{"compound": "Nb2O5", "space_group": "P2/m", "expt.": "Nb2O5 (phase not stated): band gap = 3.4 eV (n-type)", "method": "HSE06 hybrid DFT", "calculated bandgap [eV]": 3.19}
{"compound": "Pb2RbCsF6", "space_group": "Pmc21", "method": "at 0 K, r2SCAN", "largest clamped electro-optic coefficient [pm/V]": 11.11, "clamped (n³r)_max [pm/V]": 49.7, "maximum clamped n³r/ε (ε along the applied field) [pm/V]": 3.55}
{"compound": "LuLi3P2", "space_group": "P-3m1", "system": "temperature: 300", "method": "Boltzmann equation in PET-MAD, on a structure that the potential relaxed and DFT didn't", "average lattice thermal conductivity at 300 K from the Boltzmann transport equation with a machine-learned potential [W/m·K]": 4.10, "highest principal lattice thermal conductivity at 300 K from the Peierls–Boltzmann equation with a machine-learned force field [W/m·K]": 4.25, "lowest directional lattice thermal conductivity at 300 K from the Boltzmann transport equation with a machine-learning interatomic potential [W/m·K]": 3.82, "κL anisotropy (max/min) at 300 K from the phonon BTE with an ML potential": 1.11, "average lattice thermal conductivity without isotope scattering at 300 K from the Boltzmann transport equation with a machine-learned interatomic potential [W/m·K]": 4.16, "average phonon linewidth-to-frequency ratio at 300 K from the Boltzmann transport equation with a machine-learned interatomic potential [%]": 2.7}
{"compound": "Ni2TlS3", "space_group": "P-3m1", "method": "r2SCAN+rVV10", "V/N [A^3/atom]": 18.5}
{"compound": "LiMgRh3Zn", "space_group": "P-6", "method": "GGA-PBE", "crystal density [g/cc]": 7.89, "energy above the lowest-energy combination of other phases [meV/atom]": 42, "energy of cohesion [eV per atom]": 3.86, "DOS(EF) [per eV per atom]": 0.48}
{"compound": "NaAl(SO4)2", "space_group": "P-3", "expt.": "NaAl(SO4)2 (phase not stated): density = 2.85 g/cm³", "method": "r2SCAN meta-GGA", "crystal density [g/cc]": 2.87, "energy above the lowest-energy combination of other phases [meV/atom]": 18, "energy of cohesion [eV per atom]": 4.77}
{"compound": "Ga7In2Lu3O18", "space_group": "Cm", "method": "r2SCAN meta-GGA", "crystal density [g/cc]": 6.89, "energy of cohesion [eV per atom]": 5.43}
{"compound": "AlLiNa2F6", "space_group": "Pna21", "method": "r2SCAN+rVV10", "static relative permittivity": 6.9}
{"compound": "TlSe-type TlS", "expt.": "band gap = 0.9 eV", "method": "HSE06 hybrid DFT", "calculated bandgap [eV]": 1.07}
{"compound": "Bi2ICl", "space_group": "Cm", "method": "HSE06 hybrid DFT", "calculated bandgap [eV]": 0.83}
{"compound": "PbO", "space_group": "P4/nmm", "expt.": "volume = 19.88 Å³/atom (300 K, diffraction)", "method": "rev-vdW-DF2", "V/N [A^3/atom]": 20.7}
{"compound": "orthorhombic TlI", "expt.": "formation enthalpy = -123.8 kJ/mol (298 K)", "method": "r2SCAN meta-GGA", "formation energy [eV per atom]": -0.76}